orthorhombic Ni₃RuGe₂Si₂ (Amm2)
functional: DFT-LDA
density of electronic states g(E) within roughly 0.2 eV on either side of the Fermi level: 0.214 states/eV per atom

monoclinic AgNiCoSb₄ (C2/m), -0.5% equibiaxial strain in (010)
functional: r2SCAN meta-GGA
average volume per atom: 20.5 Å³ per atom

wolframite-type WMgO₄, -1% axial strain in the [010] direction
functional: GGA-PBEsol
average volume per atom: 10.9 Å³ per atom
measured: unstrained WMgO4 (P2/c): volume = 11.00 Å³/atom (diffraction)

C10H2Cl2O2S2 (P21/c), at 2 GPa
functional: rVV10
theoretical bandgap energy: 0.47 eV

trigonal Al₆InBN₈ (P3m1)
functional: HSE06 hybrid DFT
average volume per atom: 10.4 Å³ per atom

monoclinic ordered Ta₀.₅Nb₀.₅S₂ (Pc)
functional: rev-vdW-DF2
remark: doubtful: the cells may differ in a second way, such as a distortion that only some of them made, so their differences needn't come from the stated change
density of electronic states g(E) within roughly 0.4 eV on either side of the Fermi level: 0.677 states/eV per atom
total-energy difference E − E(ordered Pm): 0.993 meV atom⁻¹

WRu8 (I4/mmm)
functional: HISS
density of electronic states g(E) within roughly 0.2 eV on either side of the Fermi level: 0.847 states/eV per atom

ZnZrPd2 (P63/mmc), on the lattice of MgZrPd2
functional: DFT-LDA
density of electronic states g(E) within roughly 0.2 eV on either side of the Fermi level: 0.576 states/eV per atom

tetragonal InNaCs₂ClF₅ (I4mm)
functional: HSE06 hybrid DFT
density ρ: 4.329 g/cm3
nearest-neighbor distance averaged over all atoms: 2.390 Å
unit-cell edge length a: 6.541 Å
unit-cell parameter c: 9.575 Å
avg. NN distance at the In site (5 neighbors): 2.103 Å

Cu4Zn5 (I4/mmm)
functional: GGA-PBEsol
formation energy from the elements: -0.08 eV per atom

hexagonal Zr₆GeBi₂ (P6̄2c)
functional: r2SCAN meta-GGA
density ρ: 8.390 g/cm3
nearest-neighbor distance averaged over all atoms: 2.899 Å
unit-cell edge length a: 7.683 Å
unit-cell parameter c: 8.037 Å

1T-NbSe₂ (P3̄m1)
functional: r²SCAN+D3(BJ)
bulk modulus: 43 GPa
measured: NbSe2 (P63/mmc): bulk modulus = 41 GPa

rhombohedral AgMo₆Se₈ (R3̄)
functional: HSE06 hybrid DFT
average volume per atom: 20.9 Å³ per atom

chalcopyrite InLiSe₂
functional: HSE06 hybrid DFT
density ρ: 4.417 g/cm3
nearest-neighbor distance averaged over all atoms: 2.566 Å
unit-cell edge length a: 5.990 Å
unit-cell parameter c: 11.72 Å
avg. NN distance at the In site (4 neighbors): 2.594 Å
measured: a = 5.807, c = 11.81 Å (powder); InLiSe2 (orthorhombic, Pna21): density = 4.47 g/cm³

Cd5Be3S7Te (Cm)
functional: M11
theoretical smallest direct gap: 7.008 eV
median ħω of optical transitions: 11.83 eV

trigonal AlBN₂ (P3m1)
functional: DFT-LDA
average volume per atom: 8.0 Å³ per atom